formula & symmetry & case & observed & method & volume [Å³ per atom] \\
\hline
Ag2InGaTe2Se2 & C2, no. 5 & - & - & DFT (r2SCAN) & 29 \\
Pd8In & I4/mmm, no. 139 & - & - & DFT (r2SCAN) & 15 \\
Li5Fe7O12 & C2 & - & - & r2SCAN+U & 9 \\
Mn4SnSb3 & P-6m2 & - & - & DFT (r2SCAN) & 21 \\
W2Si & Fddd, no. 70 & - & - & DFT-PBEsol & 14 \\
AgZn2InTe4 & I-4, no. 82 & - & - & r2SCAN+rVV10 & 31 \\
Hf6Co16Si7 & Fm-3m & - & - & DFT (r2SCAN) & 12 \\
Na2Mg2Si2O7 & P-31m & - & - & DFT (r2SCAN) & 11 \\
Sr7Hf(BO3)6 & R-3 & no spin & - & DFT (r2SCAN) & 13 \\
Li2Fe2Si3O10 & P1 & - & - & r2SCAN+U & 12 \\
La2Pd2O5 & P42/m, no. 84 & - & volume = 14.05 Å³/atom (diffraction) & r2SCAN+rVV10 & 14 \\
Ga4TeSe3 & P63mc, no. 186 & - & - & r2SCAN+rVV10 & 26 \\
CsBaBi & F-43m, no. 216 & - & - & r2SCAN+rVV10 & 48 \\
disodium telluride & Fm-3m, no. 225 & - & volume = 32.42 Å³/atom (diffraction) & DFT (r2SCAN) & 32 \\
Ba5(BO3)3I & C2221 & - & - & PBE0 & 18 \\
Nb4FeP & P4/mcc, no. 124 & - & - & DFT (r2SCAN) & 16 \\
LiAg4F5 & P3m1 & - & - & DFT (r2SCAN) & 14 \\
TiIrZn & P-3m1, no. 164 & - & - & DFT (r2SCAN) & 15 \\
Ca3Sn2O7 & Cmcm, no. 63 & - & - & DFT (r2SCAN) & 13 \\
dicalcium stannate & Pbca, no. 61 & without spin polarization & Ca2SnO4 (Pbam): volume = 13.02 Å³/atom (diffraction) & r2SCANh & 13 \\
MnSbO3 & Pnma, no. 62 & - & - & r2SCAN+U & 15 \\
FeWO4Cl & P4/nmm & - & - & r2SCAN+U+rVV10 & 16 \\
CuTi5S10 & P-1 & - & - & DFT (r2SCAN) & 18 \\
Y3InN & Pm-3m, no. 221 & - & - & DFT (r2SCAN) & 22 \\